First-principles data

| compound | space group | system | functional | theoretical band gap [eV] | experiment |
|---|---|---|---|---|---|
| MoReS4 | - | nanosheet | HSE06@PBE | 0.96 | - |
| CuCr4FeS8 | F-43m | - | revPBE | 0.00 | - |
| SnZrS4 | #115 | on the lattice of ZrSnSe4 | DFT (PBEsol) | 0.00 | - |
| SnSi3Ge4 | #38 | - | optB86b-vdW | 0.00 | - |
| moschelite (mercury(I) iodide) | - | - | PBE0@PBE | 2.83 | band gap = 2.37 eV (at 300 K, by optical absorption, on a single crystal) |
| LaBrCl2 | #6 | -1.5% uniaxial strain along [100] | PBE0@PBE | 6.90 | - |
| Bi4S3Te3 | - | sheet | GLLB-SC | 1.82 | - |
| Ti2Si3C5 | #156 | at 10 GPa | hybrid DFT (HSE06) | 1.99 | - |
| monoclinic sodium azide | - | at 1.5 GPa | GW (G0W0@PBE) | 7.78 | - |
| Mg3CdF8 | #12 | - | DFT (PBEsol) | 5.17 | - |
| SnGeSeTe | - | sheet, +3% uniaxial strain along a shortest lattice vector | DFT-LDA | 0.78 | - |
| Co4NbTa | #187 | spins alternating (11-20) planes | DFT (PBEsol) | 0.00 | - |